Computed values

[DFT-PBEsol] Cu2In3 intermetallic [C2/m, no. 12]: lowest zone-center optical phonon frequency (negative if imaginary) = 36.23 cm^-1
[DFT (r2SCAN)] anti-NiAs-type NNb, +1% biaxial strain parallel to (0001): average volume per atom = 11 A^3/atom [experiment: unstrained NNb (P63/mmc): volume 10.55 Å³/atom (diffraction)]